WSTe (R3m) by r2SCAN+D3(BJ) → density ρ 8.974 g/cm^3, average nearest-neighbour interatomic distance 2.521 angstrom, lattice constant a 3.344 angstrom, cell length c 19.68 angstrom, average W-site bond length (3 nearest neighbors) 2.427 angstrom
Sc3Ni13B2 (P6/mmm) by PBE → net magnetization 0.08 μB/atom
Sn₂NF (Pmn2₁), -3% [100] uniaxial strain by LDA → energy relative to the unstrained structure 4.195 meV atom⁻¹, uniaxial stress (+ tensile, − compressive) -2.606 GPa
FeNaO₂ (C2/m), +0.75% isotropic strain within the (001) plane by PBE → average volume per atom 11.0 Å³/atom; vs measured: unstrained FeNaO2 (Pna21): volume = 13.60 Å³/atom (diffraction)
ordered Sc₀.₇₅In₀.₂₅N (R3̄m), -1.5% [11̄00] uniaxial strain by CHGNet 0.3.0 (machine-learned potential) → average volume per atom 11.8 Å³/atom
B2 W₀.₅Mo₀.₅ by PBEsol → average volume per atom 15.5 Å³/atom
LiCa2Mg (Fm-3m), -1% biaxial strain in the (001) plane by PBE → calculated band gap 0.00 eV
Mg₃SSeTe (P3m1), +1% [112̄0] uniaxial strain by PBE → lattice constant a 4.274 angstrom, cell length c 10.53 angstrom, density ρ 3.085 g/cm^3, average nearest-neighbour interatomic distance 2.567 angstrom, distance from tellurium to the closest atom in its first coordination shell 2.732 angstrom, maximum first-shell bond length around tellurium 2.805 angstrom
AlGaNAs (R3m), +1% [0001] uniaxial strain by PBE → average Poisson strain -0.248 %
Zn₄Mg₃O₇ (R3m) by SevenNet-l3i5 (machine-learned potential) → shear modulus (VRH average) 42.21 GPa, VRH Young's modulus 113.8 GPa, elastic tensor component C11 200.8 GPa, elastic tensor component C12 95.59 GPa, elastic tensor component C13 79.20 GPa, elastic tensor component C33 217.9 GPa
Pb₂MgS₂Se (Immm), -1.2% isotropic strain within the (001) plane by PBE → lowest q = 0 optical phonon frequency ν_opt (minus sign if imaginary) 52.91 cm-1
cubic perovskite TiSrO₃ by PBEsol → lattice constant a 3.891 angstrom, density ρ 5.172 g/cm^3, average nearest-neighbour interatomic distance 2.107 angstrom, distance from oxygen to the closest atom in its first coordination shell 1.946 angstrom, maximum first-shell bond length around oxygen 1.946 angstrom; vs measured: a = 3.92 Å (perovskite, cubic perovskite cell), density = 5.12 g/cm³ (tausonite, cubic perovskite)